Calculated properties

Formula; Space group; Case; Theory; Remark; Result; experiment
Mn2Te3; P6_3/mcm, No. 193; -; MACE-MPA-0 (machine-learned potential); without LO-TO splitting; highest phonon wavenumber at q = 0 (without LO–TO splitting) 164 cm^-1; -
TaFe2Ni9; P4/mmm, No. 123; neutral nickel-site vacancy (site 3 of 4), 48-atom supercell, referenced to the pure elements; r²SCAN; -; energy of formation 1.9 eV; -
MnB; Cmcm; Ni substituting for Mn, 1 in 12; HSE; -; "mean density of states in a window of roughly ±0.4 eV centred on EF 0.252 states/eV per atom; spin polarization near the Fermi level -20.38 %; net spin magnetic moment per cell 32.45 μ_B; largest local spin magnetic moment μ_spin 3.260 μ_B"; -
Zr3Ir4; R-3, No. 148; substitutional palladium on the iridium site (14-fold site), site fraction 1/16; HSE; doubtful: it includes the strain energy of another functional's geometry; ΔE_sub -0.4 eV; -
CaIn2PbBr6; R3, No. 146; neutral indium-site vacancy (site 2 of 2), calculated in a cell of 30 atoms; r2SCANh; -; "calculated largest Eg near the Fermi energy 1.802 eV; calculated occupied-unoccupied gap 1.097 eV; net spin magnetic moment per cell 1 μ_B; largest local spin magnetic moment μ_spin 0.396 μ_B"; -
Sr19LaPd8In4; Cm; -; r2SCAN+SOC; -; mean density of states in a window of roughly ±0.4 eV centred on EF 0.545 states/eV per atom; -
TiRhCu(110) surface; I4mm, No. 107; 8.9 Å thick layer; r²SCAN; -; surface energy per unit area 2.0 J m⁻²; -
Ag3InP2O8; C2/m, No. 12; -; GGA-PBEsol; -; calculated band gap 1.3 eV; -
V2O5; P21/c; sheet, 2 layers; r2SCAN+rVV10; -; calculated lowest direct bandgap 2.744 eV; bulk V2O5 (Pmmn): smallest direct gap = 2.3 eV (powder, diffuse reflectance)
WAlO4; Cmmm, No. 65; -; GGA-PBEsol; -; volume per atom 10 Å³/atom; WAlO4 (C2/m): volume = 9.78 Å³/atom (diffraction)
BiTeS2O(100) surface; P4/nmm, No. 129; 11.8 Å thick layer; MACE-MPA-0 (machine-learned potential); -; surface energy per unit area 0.2 J m⁻²; -
ordered Pb2SnS1.5Se1.5; P1, No. 1; -; OFR2; -; "calculated largest Eg near the Fermi energy 0.217 eV; calculated occupied-unoccupied gap 0.217 eV"; -
In5P2As2Sb; Cm; -; HISS; -; calculated lowest direct bandgap 0.753 eV; -
cubic scandium mononitride; -; substitutional titanium on the scandium site, site fraction 1/16; r²SCAN; -; mean density of states in a window of roughly ±0.4 eV centred on EF 0.083 states/eV per atom; -
LaAgGa2Al; I-4m2, No. 119; neutral native silver interstitial, calculated in a cell of 25 atoms; r²SCAN; -; max. displacement of host atoms 0.746 Å; -
Ni3CuAl2; Cmmm, No. 65; -; HSE12s; -; calculated band gap 0.0 eV; -